As2 Ca1 La1 Pd2 (P-3m1, trigonal), +3.6% strain along [11-20], no Poisson relaxation; LDA; N(E) within ~0.2 eV of EF: 0.403 states/eV per atom
Mn4Ni4BiSb3 (P-43m); r2SCAN; net magnetic moment μ: 1.36 Bohr magnetons per atom
Mg3 Se4 Zn1 (P-43m, cubic); DD-RSH-CAM; theoretical smallest direct gap: 3.937 eV
Cd3 S4 Se1 Zn2 (R3m, rhombohedral), -1% [11-20] uniaxial strain; r2SCAN; volume per atom: 23.5 Å3/atom
Al3 Pt4 Ti1 (I4/mmm, tetragonal), lattice parameters set to TiRu4Al3 values; MACE-MPA-0 (machine-learned potential); lowest zone-centre optic mode frequency (negative when imaginary): 65.77 cm^-1
MoSi2-type Au2Al; PET-OMAD-S (machine-learned potential); volume per atom: 16.1 Å3/atom
Mo1 Nb2 Ta1 (Fm-3m, cubic); HSE06; B0: 211 GPa
B2 Ga1 In1 N3 Sb1 (Cm, monoclinic); MACE-MPA-0 (machine-learned potential); lowest zone-centre optic mode frequency (negative when imaginary): 20.01 cm^-1
inverse Heusler Fe2CoSi, (001)-plane biaxial strain: -0.75%; PBEsol+DMFT; largest paramagnetic-state d-shell local moment at long times: 2.407 Bohr magnetons; largest unscreened (instantaneous) d-shell local moment: 2.651 Bohr magnetons
Ag2CdGeSe2S2 (P1); PBEsol+U; average electron effective mass: 0.07 m0
Co4 Ni1 Ti3 (Im-3m, cubic); r2SCAN; ΔHf: -0.26 eV/atom
Na2 P2 Th1 (P-3m1, trigonal); PBEsol; C33: 60.79 GPa; C44: 30.22 GPa; Poisson's ratio from the Hill-averaged bulk and shear moduli: 0.240; aggregate compressional wave velocity VP: 4.411 km/s; transverse wave speed cT in a polycrystalline solid: 2.581 km/s; Debye temperature derived from elastic moduli: 295.3 K
As2 In3 P1 (I4/mmm, tetragonal); TM; theoretical electronic band gap: 0.00 eV [experiment: As2 In3 P1 (alloy, F-43m): band gap = 0.7 eV (0 K, transmission edge and photoluminescence)]
cubic indium phosphide (F-43m, cubic); r2SCAN+D3(BJ)-ATM; volume per atom: 25.5 Å3/atom [experiment: volume = 25.03 Å³/atom (diffraction)]
ScCo2Sn (Fm-3m), -1.5% biaxial strain in the (001) plane; MS1; N(E) within ~0.2 eV of EF: 0.623 states/eV per atom; avg. Fermi velocity vF: 3.347 10⁵ m/s; spin polarization ratio near the Fermi energy: -15.88 %; highest spin moment of any atom: 0.916 Bohr magnetons; E_strain: 3.483 meV per atom; direction-averaged in-plane stress σip (positive for tension): -2.923 GPa [experiment: unstrained ScCo2Sn (Fm-3m): ordered moment = 0.55 μB (for Co, magnetization at 5 K)]
Ge1 Mg4 O8 Si1 (P3m1, trigonal); rigid-ion Morse (force field); G_VRH: 49.31 GPa; Young's modulus (Voigt–Reuss–Hill average): 128.6 GPa; ω_max(Γ) of the simulation cell: 886.7 cm^-1; alloy formation enthalpy from the P-3m1 parent compounds Mg2SiO4 and Mg2GeO4: 1.115 meV per atom; Poisson's ratio from the Hill-averaged bulk and shear moduli: 0.304; aggregate compressional wave velocity VP: 7.094 km/s
Cu4 Pd1 Sr1 (P-6m2, hexagonal); r2SCAN; theoretical electronic band gap: 0.00 eV
Nb1 Ni1 O6 V1 (P1, triclinic); PBEsol+DMFT; theoretical electronic band gap: 2.39 eV
CuBC4N4 (P-43m); r2SCAN+D3(BJ); volume per atom: 15.5 Å3/atom
Al2 As5 In4 P1 (P3m1, trigonal); PBEsol; volume per atom: 25.8 Å3/atom
Cs2 Li2 Mg1 S4 Zn1 (C222, orthorhombic); PBE0; G_VRH: 18.72 GPa; Young's modulus (Voigt–Reuss–Hill average): 46.26 GPa; ω_max(Γ) of the simulation cell: 448.7 cm^-1; alloy formation enthalpy from the I-4m2 parent compounds CsLiMgS2 and CsLiZnS2: 2.140 meV per atom; Poisson's ratio from the Hill-averaged bulk and shear moduli: 0.235; aggregate compressional wave velocity VP: 3.973 km/s
B2 Fe1 O6 Sc1 (R-3, rhombohedral); DSH (remark: not the ground state); net magnetic moment μ: 0.50 Bohr magnetons per atom
Ag3 Li1 S1 Se3 Ti1 (R3m, rhombohedral); PBEsol (remark: doubtful: the cell and its end members may not have kept one structure); alloy formation enthalpy from the P-43m parent compounds LiAg3TiSe4 and LiAg3TiS4: -1.113 meV per atom
Cd2 Sn1 Te5 Zn2 (Imm2, orthorhombic); TASK; average electron effective mass: 0.29 m0
Li1 O2 Sr1 (P4/mmm, tetragonal), lattice parameters set to SrAgO2 values; r2SCAN; N(E) within ~0.2 eV of EF: 1.208 states/eV per atom; avg. Fermi velocity vF: 1.809 10⁵ m/s; Drude ħω_p (rms average over x, y and z): 3.161 eV; ħω_p,ab: 3.793 eV; orientation-averaged ρλ product: 10.96 10⁻¹⁶ Ω m²; ab-plane ρ × λ: 7.814 10⁻¹⁶ Ω m²
1T-tin diselenide; r2SCAN+D3(BJ); a: 3.825 Å; cell length c: 6.230 Å; mass density: 5.820 g/cm^3; average nearest-neighbor distance: 2.712 Å; average distance from Sn to its 6 nearest neighbors: 2.712 Å [experiment: a = 3.799 Å (CdI2 type (C6)), density = 6.01 g/cm³ (trigonal)]
Cd3 Se3 Te1 Zn1 (Pm, monoclinic); optB88-vdW; hole eff. mass (directional harmonic avg.): 0.167 m0
As2 Ba1 Sr1 Zn1 (Cmc2_1, orthorhombic), lattice parameters set to BaSrZnP2 values; r2SCAN; average nearest-neighbor distance: 2.774 Å; mean radius of the first coordination shell around the arsenic site: 2.932 Å
Mo2 Nb1 Ru1 (Ama2, orthorhombic); PET-OMAD-S (machine-learned potential); B0: 239 GPa
Cs4Zn4AsP3 (Imm2); MACE-MPA-0 (machine-learned potential); volume per atom: 30.3 Å3/atom
indium oxide (C2/m, monoclinic), +3% [100] uniaxial strain; PBEsol (remark: without LO-TO splitting); maximum zone-center phonon frequency (no LO-TO splitting): 596 cm^-1 [experiment: In2O3 (Ia-3): highest zone-centre phonon = 636 cm⁻¹ (at 10 K, by Raman spectroscopy, on a single crystal)]
Pt3 S2 Se6 (P1, triclinic); MACE-MPA-0 (machine-learned potential); Debye temperature derived from elastic moduli: 246.8 K